With PBEsol, we obtain for trigonal N1 Nb1 Ta1 in P3m1 an a of 3.100 Å, a unit-cell parameter c of 4.801 Å, a density ρ of 11.96 g/cm3, an average nearest-neighbor distance ⟨d_NN⟩ of 2.152 Å and a minimum interatomic distance of 2.147 Å. Calculations on CdZnTe2 in I-42d with PBEsol yield a theoretical band gap E_g of 0.9 eV. Calculations on a (100)-oriented surface of orthorhombic ordered Hf0.5Zr0.5O2 in Pmmn (3.6 Å film) with PET-OMAD-S (machine-learned potential) yield a surface energy γ of 1.0 J m⁻². With PBEsol, we obtain for a (100)-oriented surface of orthorhombic Ni1 Pt1 Si2 in Pmn21 (5.2 Å film) a surface energy γ of 1.9 J m⁻². Calculations on the (100) surface of rutile TiO2 in P42/mnm (9.2 Å film) with PBEsol+U (remark: doubtful: it includes the strain energy of another functional's geometry) yield a surface energy γ of 0.9 J m⁻². Measurements on TiO2 (rutile, P42/mnm) find a mean surface energy of 2.2 J/m² (calorimetry). Calculations on the (11-20) surface of Hg3S2Te in P3m1 (8.8 Å film) with PBE+D3(BJ) yield an E_vac − E_VBM of 5.3 eV. Calculations on a Pt substitutional on Ni (Pt_{Ni}) (next to 8 Ni and 4 Si) in tetragonal Ga1 Ni6 Si1 in P4/mmm (16.7% Pt) with RPBE (remark: doubtful) yield a density of states within about 0.4 eV of the Fermi energy of 0.684 states/eV per atom and an electron spin polarization in an energy window around E_F of -26.52 %. Calculations on a (110)-oriented surface of monoclinic Al2 C2 Ca1 in P2/m (10.0 Å film) with PBEsol (remark: doubtful: it includes the strain energy of another functional's geometry) yield a surface energy γ of 0.6 J m⁻². Calculations on P substituting for O in MgO in Fm-3m (1 in 16) with LDA (remark: doubtful: it includes the strain energy of another functional's geometry) yield a substitutional energy of 10.0 eV. Calculations on an O substitutional on N (O_{N}) (site 2 of 2) in monoclinic N3 Nb1 Ta5 in Cm (1 in 9) with r2SCAN+D3(BJ)-ATM (remark: doubtful: it includes the strain energy of another functional's geometry) yield a substitutional energy of -0.3 eV. Calculations on tetragonal ordered In0.5Ga0.5N in P-4m2 with r²SCAN yield a cell volume per atom of 13 Å³/atom. Calculations on monoclinic Al1 La1 Lu5 O12 Sc1 in Cm with MACE-MPA-0+D3(BJ) (machine-learned potential) yield a formation enthalpy of -3.7 eV per atom. Calculations on Bi substituting for Se (next to 3 W) in WCrSe4 in P-6m2 (1 in 16) with rev-vdW-DF2 yield an a of 3.257 Å, a unit-cell parameter c of 13.18 Å, an average bond length at the dopant site (3 nearest neighbors) of 2.890 Å and a relative change in mean atomic volume of 2.265 %. Calculations on monoclinic As1 Ga4 N1 P2 in Pm with PBE yield an average distance d_avg from P to the 4 nearest atoms of 2.374 Å and an average distance d_avg from N to the 4 nearest atoms of 2.082 Å. Calculations on rhombohedral Co1 Cu1 Si4 in R-3m with r²SCAN (remark: doubtful: it includes the strain energy of another functional's geometry) yield a formation enthalpy of -0.1 eV per atom. With r²SCAN, we obtain for Al5P2As3 in R3m a CBM effective mass of 0.33 m_0. With PBEsol, we obtain for a (10-10) slab of Cr1 Fe2 (about 10 Å thick ({211} on the underlying cubic axes), with Ni for the outermost Fe) a density of states within about 0.2 eV of the Fermi energy of 1.260 states/eV per atom, an electron spin polarization in an energy window around E_F of 0.23 % and a maximum local spin moment of 1.987 Bohr magnetons. With PBE, we obtain for CuAu-ordered In0.5Ga0.5Sb a cell volume per atom of 33 Å³/atom. With r²SCAN, we obtain for cubic cesium hexafluorosilicate (Cs2SiF6) in Fm-3m a cell volume per atom of 19 Å³/atom. Experimentally, it has a volume of 19.52 Å³/atom (diffraction). With PBEsol, we obtain for a (110)-oriented surface of orthorhombic Cu1 Sn4 in Ccce (8.3 Å film) (remark: doubtful) a density of states within about 0.2 eV of the Fermi energy of 0.402 states/eV per atom. With PBEsol, we obtain for a (10-10)-oriented surface of trigonal diiron silicide (Fe2Si) in P-3m1 (6.7 Å film) (remark: doubtful) a net spin moment of 1.0 Bohr magnetons per atom. Calculations on a Pd substitutional on Li (Pd_{Li}) in L12 Au3Li (25% Pd) with MS2 yield a density of states within about 0.4 eV of the Fermi energy of 0.288 states/eV per atom. With PBEsol, we obtain for a (100)-oriented surface of tetragonal Ba1 Ge1 Mg1 in P4/nmm (6.9 Å film) a density of states within about 0.2 eV of the Fermi energy of 0.521 states/eV per atom. With PBE, we obtain for monoclinic C3 Ge1 Si6 Sn2 in Cm a density ρ of 4.047 g/cm3, an average nearest-neighbor distance ⟨d_NN⟩ of 2.082 Å, an a of 6.347 Å, a unit-cell edge length b of 11.00 Å, a unit-cell parameter c of 6.409 Å and a β angle of the conventional unit cell of 109.3 °.